## ordered Mg0.2Hg0.8Se in No. 119
r2SCAN results
atomic volume: 29.0 Å³/atom

## LaRhNP in No. 129
PET-MAD-S 1.6 (machine-learned potential) results
atomic volume: 15.8 Å³/atom

## SrNiAl2 in No. 63
PET-OMat-S (machine-learned potential) results
atomic volume: 20.8 Å³/atom

## Fe5Si3 in No. 65
r2SCAN results
atomic volume: 10.4 Å³/atom
measured: Fe5Si3 (P63/mcm): volume 11.58 Å³/atom (diffraction)

## CsBrF in No. 139
PBEsol results
atomic volume: 29.9 Å³/atom

## TiNiAg in I4mm
MACE-MPA-0 (machine-learned potential) results
atomic volume: 15.0 Å³/atom

## BaSrZrMnO6 in F-43m
HSE06 results
remark: not the ground state
atomic volume: 12.7 Å³/atom

## Sr2Zn3Al in No. 187
SG4 results
atomic volume: 24.7 Å³/atom

## HfZn2Ga2 in No. 63
PET-OMat-S (machine-learned potential) results
atomic volume: 16.6 Å³/atom

## BaSrCu2Ge6 in Amm2
PBEsol results
atomic volume: 20.0 Å³/atom

## WMo8 in No. 139
EAM (force field) results
atomic volume: 15.7 Å³/atom

## LaHI2 in Cmcm
HSE06+D3 results
atomic volume: 30.5 Å³/atom

## RuNi4Al5 in P4/m
MACE-MPA-0 (machine-learned potential) results
atomic volume: 12.4 Å³/atom

## Hf2Zr4PtAu3Ni2Al6 in Cm
r2SCAN results
atomic volume: 17.4 Å³/atom

## IrRhSn in No. 62
r2SCAN results
atomic volume: 15.9 Å³/atom

## Cs2TiClBr5 in No. 107
PET-OMat-S+D3(BJ) (machine-learned potential) results
atomic volume: 33.6 Å³/atom

## TaCrB2 in No. 6
r2SCAN results
atomic volume: 9.8 Å³/atom

## Rh2ZnGe in No. 123
PBEsol results
atomic volume: 13.4 Å³/atom

## SnPb2O4 in No. 1
r2SCAN+rVV10 results
atomic volume: 17.6 Å³/atom

## Mo3GaB3 in Imm2
r2SCAN results
atomic volume: 11.4 Å³/atom

## AgInS2O8 in No. 12
r2SCAN results
atomic volume: 13.5 Å³/atom

## Bi8O8TeS3 in No. 12
PBEsol results
atomic volume: 18.1 Å³/atom

## ordered Rb0.5Na0.5Mg0.75Cd0.25Bi in No. 42
PET-MAD-S 1.6 (machine-learned potential) results
atomic volume: 33.7 Å³/atom

## Fr3RbAg4 in No. 47
r2SCAN results
atomic volume: 43.8 Å³/atom

## La6As2S in C2/m
HSE06 results
atomic volume: 30.7 Å³/atom

## Ce2GeBr2 in P-3m1
rev-vdW-DF2 results
atomic volume: 30.8 Å³/atom

## CuPd5AuSn in No. 38
PBEsol results
atomic volume: 15.1 Å³/atom

## Ti3Ni2Si4 in No. 12
r2SCAN results
atomic volume: 13.5 Å³/atom

## NbAu2 in No. 139
r2SCAN results
atomic volume: 17.4 Å³/atom
measured: NbAu2 (P6/mmm): volume 16.69 Å³/atom (diffraction)

## HfCl2Br2 in No. 13
r2SCAN+D3(BJ) results
remark: doubtful: two programs disagree under rev-vdW-DF2
atomic volume: 29.9 Å³/atom

## Cs2AgPbBr6 in No. 87
SevenNet-0 (machine-learned potential) results
atomic volume: 37.8 Å³/atom

## InCuSnS3 in No. 40
r2SCAN results
atomic volume: 20.9 Å³/atom